DFT results

Q: What does GGA-PBE give for Al7Cu3Co2Ru2 in P4mm (at 9 GPa)?
A: The lattice constant a is 2.919 Å, the lattice constant c is 20.20 Å, the density is 6.749 g/cm³, the mean distance to the nearest neighbour is 2.497 Å, the shortest distance from Al to its first shell of neighbours is 2.428 Å and the longest distance from Al to its first shell of neighbours is 2.971 Å.

Task: estimate the GGA-PBEsol result for NiNaKF4 in I4mm (-1% uniaxial strain along [110]).
Answer: lattice constant a 3.952 Å, lattice constant c 12.36 Å, density 3.385 g/cm³, mean distance to the nearest neighbour 2.106 Å, shortest distance from Na to its first shell of neighbours 2.397 Å and longest distance from Na to its first shell of neighbours 2.823 Å

Task: estimate the GGA-PBEsol result for trigonal Te in P3_121 (+1.5% uniaxial strain along [1-100]).
Answer: lattice constant a 4.364 Å, lattice constant c 5.927 Å, density 6.561 g/cm³, mean distance to the nearest neighbour 2.905 Å, shortest distance from Te to its first shell of neighbours 2.904 Å and longest distance from Te to its first shell of neighbours 2.908 Å
In experiments on unstrained Te (hexagonal chains, P3121), the density is 6.25 g/cm³ (298 K). In experiments on unstrained Te (hexagonal, P3121), a = 4.457, c = 5.927 Å.

Q: What does r²SCAN give for Sn2CuAg5 in Pmm2 (+0.5% uniaxial strain along [010])?
A: The lattice constant a is 4.728 Å, the lattice constant b is 5.925 Å, the lattice constant c is 5.176 Å, the density is 9.625 g/cm³, the mean distance to the nearest neighbour is 2.894 Å and the shortest distance from Sn to its first shell of neighbours is 2.876 Å.

Q: What does GGA-PBE give for CdAg2Mg in Fm-3m?
A: The lattice constant a is 6.715 Å, the density is 7.732 g/cm³ and the mean distance to the nearest neighbour is 2.908 Å.
In experiments on it, a = 6.639 Å (diffraction).

Task: estimate the GGA-PBEsol result for Ti2SiGe in P2/m.
Answer: lattice constant a 2.824 Å, lattice constant b 3.772 Å, lattice constant c 5.644 Å, density 5.503 g/cm³, mean distance to the nearest neighbour 2.603 Å and β of the conventional cell 99.55 °

Task: estimate the GGA-PBEsol result for EuTe in Fm-3m.
Answer: lattice constant a 6.373 Å, density 7.174 g/cm³ and mean distance to the nearest neighbour 3.186 Å
Experiment gives it a = 6.598 Å (rock salt, bulk) and a density of 6.45 g/cm³ (rock salt).

Q: What does GGA-PBEsol give for ZnMg3O4 in Pm-3m?
A: The lattice constant a is 4.228 Å, the density is 4.444 g/cm³, the mean distance to the nearest neighbour is 2.114 Å and the shortest distance from Zn to another atom is 2.114 Å.

Task: estimate the GGA-PBEsol result for CuKH2S2 in P-4m2 (at 8 GPa).
Answer: lattice constant a 4.905 Å, lattice constant c 3.412 Å, density 3.414 g/cm³, mean distance to the nearest neighbour 1.785 Å and mean distance from the Cu site to its 8 nearest neighbours 2.659 Å

Task: estimate the GGA-PBE result for AlGaO3 in Cm (+1.5% uniaxial strain along [100]).
Answer: lattice constant a 12.37 Å, lattice constant b 2.999 Å, lattice constant c 5.767 Å, density 4.628 g/cm³, mean distance to the nearest neighbour 1.845 Å and shortest distance from Al to its first shell of neighbours 1.790 Å

Task: estimate the GGA-PBE result for SnTiBa2O6 in P4/mmm.
Answer: lattice constant a 4.119 Å, lattice constant c 8.197 Å, density 6.414 g/cm³ and mean distance to the nearest neighbour 2.192 Å

Q: What does GGA-PBE give for PtBeO3 in Cmcm (at 4 GPa)?
A: The lattice constant a is 3.141 Å, the lattice constant b is 9.495 Å, the lattice constant c is 7.862 Å, the density is 7.143 g/cm³ and the mean distance to the nearest neighbour is 1.742 Å.